Calculated properties

BN (boron nitride) (space group F-43m) by GFN1-xTB (tight binding) => mean electron mass 0.96 m_e
delafossite silver indium oxide (space group R-3m), +1.2% (0001) biaxial strain by DFT (PBEsol) (remark: doubtful: the gap is so narrow that the bands may be inverted) => mean electron mass 0.30 m_e
Ba4TeSe3 (space group Pm-3m) by DFT (PBE) => mean electron mass 0.34 m_e
CaMg2Bi2 (space group P-3m1) by PBEsol+D3(BJ) (remark: doubtful) => mean electron mass 0.05 m_e
ScAlN2 (space group R-3m), +1.6% (0001) biaxial strain by DFT (LDA) => mean electron mass 0.36 m_e
ZnTe (zinc telluride), -3.6% (001) biaxial strain by revPBE+D3(BJ) => mean electron mass 0.10 m_e; vs experiment: unstrained ZnTe (F-43m): electron mass 0.13 m_e
rock-salt rubidium fluoride (space group Fm-3m) by DFT (LDA) => mean electron mass 0.45 m_e
CaZn2P2 (space group P-3m1) by LDA (VWN) => mean electron mass 0.32 m_e
NaLi2Sb (space group Fm-3m) by DFT (LDA) => mean electron mass 0.26 m_e
AlScIn2N4 (space group I-4m2) by DFT (PBEsol) (remark: doubtful) => mean electron mass 0.16 m_e
CdZn2SeTe2 (space group I-4m2) by DFT (PBE) => mean electron mass 0.06 m_e
anatase titanium dioxide (space group I41/amd), 2.5 GPa by DFT (r2SCAN) => mean electron mass 0.61 m_e; vs experiment: TiO2 (anatase, I41/amd) at ambient pressure: electron mass 1 m_e (smallest effective mass, slightly oxygen-deficient)